DFT results

With DFT (PBEsol), we obtain for WSeO6 [P4/nmm] (on the lattice of WMoO6) a DOS within ~0.4 eV of E<sub>F</sub> of 0.187 states/eV per atom.
Calculations on ordered In<sub>0.5</sub>Ga<sub>0.5</sub>As<sub>0.5</sub>Sb<sub>0.5</sub> [R3m, #160] with r2SCAN+rVV10 yield a calculated energy band gap of 0.20 eV.
Calculations on Ge2Sb2Te5 [P1] (P1 order with 44% unlike pairs) with DFT (PBE) yield a formation energy from the elements of -0.08 eV atom⁻¹. Experimentally, Ge2Sb2Te5 (layered tetradymite-like, P-3m1) has a formation enthalpy of -0.1107 eV/atom (298 K, silver-saturated, extrapolated from 455-505 K, EMF of galvanic cells).
Calculations on a 2D form of NbOBrI (+0.75% biaxial strain in its plane) with DFT (PBE) yield a reciprocal of the direction-averaged inverse hole effective mass of 3.102 m_0, an E<sub>strain</sub> of 0.820 meV/atom and an average in-plane stress σ<sub>2D</sub> (+ tensile, − compressive) of 0.493 N/m.
Calculations on InS [P6<sub>3</sub>/mmc, #194] with PBEsol0 yield a calculated min. direct gap of 2.116 eV. When InS (Pnnm) is measured, the smallest direct gap is 2.45 eV (single crystal, 290 K, electroreflectance).
Calculations on a 2D form of TlGaSSe with DFT (PBEsol) (remark: doubtful) yield a VBM depth below vacuum of 5.02 eV.
With PBE+U, we obtain for FeVO<sub>4</sub> [Cmcm, #63] a formation energy from the elements of -2.07 eV atom⁻¹. When FeVO4 (P-1) is measured, the formation enthalpy is -277.72 kcal/mol (298 K).
Calculations on ordered W<sub>0.5</sub>Mo<sub>0.5</sub>SSe [P-6m2, #187] (at 2 GPa) with SevenNet-l3i5+D3(BJ) (machine-learned potential) yield a cell volume per atom of 17.9 Å³/atom.
Calculations on PbGeBr<sub>2</sub>I<sub>2</sub> [R-3m, #166] with LAK yield a calculated energy band gap of 1.74 eV.
With PET-OMat-S (machine-learned potential), we obtain for Fe2Pt3Pd3 [P4mm] a cell volume per atom of 14.8 Å³/atom.
With DFT (PBEsol), we obtain for MnFePdNi<sub>5</sub> [P4/mmm, #123] (+0.8% biaxial strain in the (100) plane) a cell volume per atom of 11.4 Å³/atom.
Calculations on ordered Hf<sub>0.6</sub>Zr<sub>0.4</sub>N [C2/m, #12] (+4.5% biaxial strain in the (001) plane) with SevenNet-l3i5 (machine-learned potential) yield an E<sub>strain</sub> of 62.65 meV/atom and a mean in-plane stress σ<sub>∥</sub> (positive = tensile) of 17.36 GPa.
Calculations on LiAlS2 [P3m1] with WC yield an electron band mass of 0.26 m_0.
With DFT (PBE), we obtain for Gd<sub>3</sub>SnC [Pm-3m, #221] a cell volume per atom of 24.2 Å³/atom.
With AM05, we obtain for ordered In<sub>0.5</sub>Al<sub>0.5</sub>BP<sub>2</sub> [Amm2, #38] (+1% uniaxial strain along [001]) (remark: doubtful: the gap is so narrow that the bands may be inverted) a reciprocal of the direction-averaged inverse hole effective mass of 0.267 m_0.
Calculations on Hf<sub>2</sub>ZrC<sub>3</sub> [C2/m, #12] with revTPSS yield a DOS within ~0.4 eV of E<sub>F</sub> of 0.146 states/eV per atom.